## InGaNAs in Pmm2
HSE06 hybrid DFT results
theoretical E_g: 0.0 eV

## In2Ga2B4AsP7 in P1, ordering with P1 symmetry, 32% of pairs unlike
r2SCAN meta-GGA results
remark: doubtful: a label or description may not fit the structure that was computed
E_f: -0.2 eV atom⁻¹

## Rb2BaSiSe4 in I-42m
PBEsol+D3 results
lowest zone-centre optic mode frequency (negative when imaginary): -38.68 cm⁻¹

## Ti2GaC in R3m, -2% [1-100] uniaxial strain
HSE06 hybrid DFT results
volume per atom: 13 Å³/atom

## TiFe2Cd in P4/mmm
r2SCAN meta-GGA results
remark: doubtful
E_f: 0.1 eV atom⁻¹

## TiIrGe in Pnma
r2SCAN meta-GGA results
elastic-constant Debye temperature T_D: 362.0 K
measured: Debye temperature 399 K (polycrystal, calorimetric, T^3 term of low-temperature specific heat)

## YPd4Cu2In in R-3m
HSE06 hybrid DFT results
remark: doubtful
density of states within about 0.2 eV of the Fermi energy: 0.366 states/eV per atom

## PbGeSO6 in P312
MACE-MPA-0 (machine-learned potential) results
compression modulus: 117 GPa

## NaCaSbCl6 in P312
GGA-PBEsol results
compression modulus: 18 GPa

## LaMnTiSn2 in I-4m2
GGA-PBEsol results
remark: doubtful
a: 4.293 Å
lattice parameter c: 12.30 Å
ρ: 7.019 g/cm3
mean NN distance: 2.833 Å

## Zr8W in I4/mmm, (001) plane strained biaxially by -0.5%
GGA-PBEsol results
volume per atom: 21 Å³/atom

## SrCa2In2As4 in P-1, P-1 site ordering
PET-OMAD-S (machine-learned potential) results
E_f: -0.8 eV atom⁻¹

## Ta6AlGa in P-4m2
SevenNet-0 (machine-learned potential) results
compression modulus: 187 GPa

## GeTiSe3 in R-3
rev-vdW-DF2 results
E_f: -0.7 eV atom⁻¹

## post-perovskite MgGeO3, +2% biaxial (100) strain at constant perpendicular cell length
r2SCAN meta-GGA results
strong-absorption onset (α = 10 μm⁻¹): 4.956 eV
R(589 nm): 10.23 %
n(589 nm): 1.941
589 nm extinction coefficient: 0.000
n(193 nm): 2.183
193 nm extinction coefficient: 0.364
measured: unstrained MgGeO3 (phase not stated): refractive index 1.755 (at 589 nm, middle principal value)

## CsLiWO4 in I-4
PBE0 results
volume per atom: 22 Å³/atom